Computed values

IrGaGe<sub>2</sub> (110) surface in Cmcm, 10.7 Å film | WC | density of states within about 0.2 eV of the Fermi energy 0.300 states/eV per atom
TaCo6Ge6 in P6/mmm | HSE (remark: doubtful: it includes the strain energy of another functional's geometry) | ΔH<sub>f</sub> 0.03 eV atom⁻¹
RhBO<sub>3</sub> in R-3c, Pb on the Rh site (Pb<sub>Rh</sub>), 1 in 8 | HSE (remark: doubtful: it includes the strain energy of another functional's geometry) | energy of substitution 2.28 eV
Ru<sub>2</sub>NiB<sub>2</sub> in P4/mbm, neutral vacancy on the Ru sublattice (V<sub>Ru</sub>), 40-atom cell, from the pure elements | HSE (remark: doubtful: it includes the strain energy of another functional's geometry) | ΔE<sub>f</sub> 1.50 eV
BaRhPtIn<sub>2</sub> in P4/nmm | HISS+SOC | density of states within about 0.2 eV of the Fermi energy 0.367 states/eV per atom
InAl<sub>2</sub>As<sub>3</sub> in Cc, Pb on the Al site (Pb<sub>Al</sub>) (site 1 of 2), 1 in 12 | r2SCAN+rVV10 (remark: doubtful: it includes the strain energy of another functional's geometry) | energy of substitution 2.13 eV
lead carbonate in R32 | MACE-MPA-0 (machine-learned potential) | volume per atom 15.5 Å³ per atom [expt.: PbCO3 (Pnma): volume 13.50 Å³/atom (diffraction)]
Ga<sub>2</sub>AlBAs<sub>4</sub> (010) surface in Cm, 5.7 Å film | HSE | surface energy 0.73 J/m²
Sr6SeTe5 in C2/m, (010) surface, 13.9 Å film | r²SCAN | IP 4.43 eV
Mg<sub>4</sub>Rh<sub>5</sub>Ge (110) surface in P4/mmm, 6.5 Å film | HSE | theoretical VBM–CBM gap 0.00 eV
La<sub>2</sub>Au<sub>3</sub>ZnGa<sub>4</sub> in P-4m2, neutral vacancy on the Ga sublattice (V<sub>Ga</sub>) (site 3 of 3), 30-atom cell | HSE | density of states within about 0.4 eV of the Fermi energy 0.419 states/eV per atom
ordered W<sub>0.5</sub>Mo<sub>0.5</sub>C in Imm2, Si on the C site (Si<sub>C</sub>) (next to 4 Mo and 2 W), 1 in 16 | HSE | density of states within about 0.4 eV of the Fermi energy 0.156 states/eV per atom
Mg<sub>7</sub>Pt<sub>2</sub>Au<sub>2</sub> in Imm2, Li on the Mg site (Li<sub>Mg</sub>) (next to 1 Au, 8 Mg and 3 Pt), 7.14% Li | r²SCAN | unit-cell parameter a 4.297 Å | cell length b 12.42 Å | c-axis lattice parameter 7.371 Å | avg. dopant–NN distance (12 neighbors) 2.890 Å | relative change in mean atomic volume -1.564 %
La<sub>2</sub>AuZn<sub>4</sub>Al<sub>3</sub> in P-4m2, neutral vacancy on the Al sublattice (V<sub>Al</sub>) (5-fold site), 30-atom cell | GGA-PBEsol | density of states within about 0.4 eV of the Fermi energy 0.558 states/eV per atom
YbCuSb<sub>2</sub> (100) surface in P4/nmm, 12.9 Å film | HSE | theoretical VBM–CBM gap 0.00 eV
Hf<sub>4</sub>CN (100) surface in I4<sub>1</sub>md, 11.3 Å film | HSE | WF 3.57 eV